Simulation summary

1. ZrCo2Sb2 (P-3m1, trigonal), at 3 GPa: r²SCAN average DOS within approximately ±0.2 eV of the Fermi level 0.684 states/eV per atom
2. TaMoCo4 (P-3m1, trigonal): GGA-PBEsol (remark: doubtful: two programs disagree under PBEsol) magnetic moment per atom 0.1 μB per atom
3. Li2MgSiS2Te2 (C2, monoclinic): HSE calculated minimum direct band gap 3.095 eV
4. TiSi2 (Cmmm, orthorhombic): SevenNet-0 (machine-learned potential) formation enthalpy -0.6 eV atom⁻¹; vs expt.: TiSi2 (Fddd): formation enthalpy -170 kJ/mol (give or take 0.029, by high-temperature calorimetry)
5. Mg2Cu3Si (R-3m, rhombohedral): SCAN average DOS within approximately ±0.2 eV of the Fermi level 0.241 states/eV per atom
6. GaAl4N2As3 (I-4m2, tetragonal): PBEsol+D3(BJ) formation enthalpy -0.5 eV atom⁻¹
7. CaVCrB6 (Imm2, orthorhombic), biaxial ε_∥ = +1.6%, (001) plane: PET-OMAD-S (machine-learned potential) ΔE vs. the undeformed cell 5.693 meV atom⁻¹, average of the two in-plane principal stresses (tension taken as positive) 6.014 GPa
8. ScB3N4 (Amm2, orthorhombic), Imm2 ordering: PET-OMat-S (machine-learned potential) (remark: doubtful: a label or description may not fit the structure that was computed) configurational energy (P-43m ordering taken as zero) -237.4 meV atom⁻¹
9. TiW2NiSi4 (Pm, monoclinic): HSE average DOS within approximately ±0.2 eV of the Fermi level 0.487 states/eV per atom
10. FeCo (Pnma, orthorhombic): HSE calculated bandgap energy 0.0 eV; vs expt.: FeCo (phase not stated): band gap 0 eV (metallic, no gap)
11. Sn5Cd2Se3Te4 (Imm2), on the lattice of Sn5Zn2Se3Te4: vdW-DF2 average DOS within approximately ±0.4 eV of the Fermi level 0.186 states/eV per atom
12. Nb2C (P-3m1): GGA-PBEsol average DOS within approximately ±0.2 eV of the Fermi level 0.486 states/eV per atom